| Formula | Space group | System | Functional | Result | experiment |
|---|---|---|---|---|---|
| Sc2Al3SiGe | #2 | P-1 chemical order, 100% hetero-pairs | DFT (PBEsol) | electronic density of states near the Fermi level (within about 0.4 eV) 0.305 states/eV per atom; energy relative to the ordered Cm structure 0.639 meV per atom | - |
| TaRh2Al5 | Cm | - | PET-OMAD-S (machine-learned potential) | compression modulus 145 GPa | - |
| B1 SiC | - | - | MS-B86bl | formation energy from the elements 0.48 eV per atom | SiC (cubic, beta, F-43m): formation enthalpy = -65.3 kJ/mol, or -0.338 eV/atom (298.15 K) |
| BaAg2Ge3 | #191 | - | DFT (r2SCAN) | ρ_calc 7.071 g/cm3; average nearest-neighbor distance 2.887 Å; unit-cell parameter a 5.960 Å; lattice parameter c 4.358 Å; average nearest-neighbor distance at the 8-coordinate Ge site 2.878 Å | - |
| Li3PO4 | #62 | - | HSE06+D3(BJ) | calculated band gap 7.89 eV | optical gap = 8.37 eV (single crystal, 78 K, optical absorption edge at K = 100 cm-1) |
| BeMnS2 | #122 | at 3 gigapascals | DFT (r2SCAN) | electron effective mass m* 1.63 m_e | - |
| Xe | #225 | - | rVV10 | polycrystalline shear modulus in the Voigt-Reuss-Hill approximation 3.07 GPa; isotropic Young's modulus in the Voigt–Reuss–Hill (VRH) scheme 7.86 GPa; elastic tensor component C11 8.24 GPa; elastic tensor component C12 4.83 GPa; elastic tensor component C44 4.54 GPa | - |
| Cd7S3SeTe3 | R3m | - | SevenNet-0 (machine-learned potential) | softest optical mode frequency at q = 0 (negative if unstable) -26.27 cm-1 | - |
| Rh3Al3Si | R-3m | - | optB86b-vdW | electronic density of states near the Fermi level (within about 0.2 eV) 0.527 states/eV per atom | - |
| C9H6FNO3Se | P-1 | - | r2SCAN+D3(BJ) | mean atomic volume 10.7 A^3/atom | - |
| NbRuCo4 | #216 | - | MACE-MPA-0 (machine-learned potential) | softest optical mode frequency at q = 0 (negative if unstable) 91.12 cm-1 | - |
| Mn3B4 | Immm | +1% biaxial strain in the (010) plane | DFT (PBEsol) | unit-cell parameter a 2.947 Å; b-axis lattice constant 2.918 Å; lattice parameter c 12.76 Å; ρ_calc 6.300 g/cm3; average nearest-neighbor distance 1.916 Å; distance from boron to the closest atom in its first coordination shell 1.715 Å | Mn3B4 (Immm): a = 2.96, b = 3.032, c = 12.86 Å (diffraction, on the paper's own axes); unstrained Mn3B4 (Ta3B4 type, Immm): density = 5.9 g/cm³ (directly measured, not X-ray, direct density measurement) |